Computed values

Ga4P3Sb in I-42m, neutral Sb vacancy, 32-atom cell / DFT-r2SCAN (remark: doubtful) / net spin moment of the cell 0.926 μB
ordered Ga₀.₄Al₀.₆As₀.₆Sb₀.₄ in Imm2, (100) face, 4.1 Å thin film / DFT-r2SCAN / electron affinity 3.84 eV
SrTl₃ in Pm3̄m, (111) face, 8.4 Å thin film / vdW-DF3-opt1 / density of states within about 0.2 eV of the Fermi level 0.827 states/eV per atom
Pb₅SnTe₆ in P2/m, neutral antisite Pb on the Te sublattice (Pb_Te) (site 4 of 4), periodic cell with 24 atoms / DFT-r2SCAN / mean outward shift of the defect site's first shell of neighbours -0.063 Å / largest shift of a host atom 0.095 Å
Ti₃Ir₂Zn₃ in P6̄2m, (101̄0) face, 18.1 Å thin film / r2SCAN+SOC / work function 4.15 eV
Pb₄SnSeTe₄ in R3̄m / DFT-r2SCAN / energy of formation -0.49 eV per atom
LaYGa₂ in P4/mmm / DFT-HSE06 / density of states within about 0.2 eV of the Fermi level 0.386 states/eV per atom / mean Fermi velocity 5.763 10⁵ m/s
Ti₄NbN₄ in I4/m / PET-OMat-S (machine-learned potential) / lowest optical phonon at the zone centre (negative if imaginary) 140.3 cm⁻¹
W₅Ag₂ in C2/m, (110) face, 8.7 Å thin film / HSE12s / work function 4.58 eV
BaRhAl₆ in P4/mmm, neutral antisite Rh on the Al sublattice (Rh_Al) (next to 5 Al), periodic cell with 32 atoms / DFT-r2SCAN / density of states within about 0.4 eV of the Fermi level 0.426 states/eV per atom
Ba₃MgAg₂ in P4/mmm, Pt substitutional on Ag (Pt_Ag), 1-in-8 replacement / DFT-r2SCAN / lattice constant a 4.086 Å / lattice constant c 12.84 Å / mean distance from the doped site to its 8 nearest neighbours 3.399 Å / change in volume per atom -2.029 %
ordered In₀.₄Al₀.₆N in C2, (100) face, 10.9 Å thin film / DFT-HSE06 / calculated band gap 1.52 eV
Au₃In₂Sb in C2/m, neutral vacant Sb site (Vac_Sb), periodic cell with 36 atoms / DFT-r2SCAN / mean outward shift of the defect site's first shell of neighbours -0.010 Å / largest shift of a host atom 0.152 Å
h-BN / HSEsol / calculated band gap 5.39 eV [expt.: band gap 6.4 eV (hexagonal, approximate)]
Mo3VS5Se3 in P3m1, neutral Se vacancy (site 2 of 3), 36-atom cell / PBEsol+DMFT / largest lasting moment of a d shell in the paramagnet 0.519 μB / largest instantaneous moment of a d shell 1.840 μB
SrAu₄ZnIn, thin film exposing the (100) face, about 7 Å thick, with silver in place of the outermost gold / DFT-PBEsol / mean distance to the nearest neighbour 2.766 Å / height between the outermost atoms 6.171 Å / distance from a replaced site to the nearest atom of the rest of the film 2.746 Å
Sc6AgTe2 in P-62m, neutral Ag-on-Te antisite, 27-atom cell, from the pure elements / DFT-HSE06 (remark: doubtful: it includes the strain energy of another functional's geometry) / defect formation energy 2.84 eV
Pb₃CdSnTe₅ in Cm, (010) face, 4.5 Å thin film / HISS / calculated smallest direct gap 1.940 eV
NbRu₃ in I4/mmm, Co substitutional on Ru (Co_Ru) (site 2 of 2), 1-in-24 replacement / DFT-r2SCAN / substitution energy 0.29 eV
Sc₂HfInC in P4/mmm, neutral antisite In on the Sc sublattice (In_Sc), supercell size: 30 atoms, reference: pure elements / PET-OMAD-S (machine-learned potential) / defect formation energy 2.33 eV
YPdGe₂ in P2₁/m / optPBE-vdW (remark: doubtful: it includes the strain energy of another functional's geometry) / energy of formation -0.69 eV per atom
Sc₄IrPd₃ in P4/mmm, neutral antisite Ir on the Sc sublattice (Ir_Sc) (next to 4 Ir, 4 Pd and 6 Sc), periodic cell with 32 atoms / DFT-PBEsol / density of states within about 0.4 eV of the Fermi level 0.662 states/eV per atom
Pt₈Ge in I4/mmm, (100) face, 4.1 Å thin film / DFT-HSE06 / density of states within about 0.2 eV of the Fermi level 0.962 states/eV per atom
minium (Pb₃O₄), Fe substitutional on Pb (Fe_Pb) (3-fold site), 1-in-12 replacement / DFT-HSE06 (remark: doubtful: it includes the strain energy of another functional's geometry) / substitution energy -0.52 eV
V₂Au₃ in P4/nmm, (110) face, 9.3 Å thin film / DFT-r2SCAN (remark: not the ground state; doubtful: the cells may be in different spin or electronic states, so their differences needn't come from the stated change) / density of states within about 0.2 eV of the Fermi level 0.645 states/eV per atom / spin polarisation near the Fermi level 17.47 %
Hf₃Sc₃Rh₄In₆ in Amm2 / PET-OMat-S (machine-learned potential) / bulk modulus 102 GPa
Mn4CuS8 in F-43m / DFT-r2SCAN (remark: not the ground state) / volume 17.9 Å³ per atom
MgCrF₆ in P312 / DFT-HSE06 (remark: doubtful) / calculated widest gap near the Fermi level 2.941 eV
La₃Ag₃In in P1̄ / DFT-PBEsol / density of states within about 0.4 eV of the Fermi level 1.092 states/eV per atom
Pd2In in C2/m, (110) surface, 14.7 Å film / DFT-r2SCAN / work function 4.39 eV
LuVO₄ in C2/c, Au substitutional on Lu (Au_Lu), 1-in-4 replacement / DFT-PBEsol / calculated widest gap near the Fermi level 1.065 eV / calculated gap between filled and empty levels 1.065 eV [expt.: undoped LuVO4 (I41/amd): band gap 3.79 eV (normal-incidence reflectance maximum)]
CuHg₂GaS₄ in I4̄, Ag substitutional on Hg (Ag_Hg) (site 2 of 2), doped with 10% silver / DFT-HSE06 / calculated widest gap near the Fermi level 1.103 eV / calculated gap between filled and empty levels 0.000 eV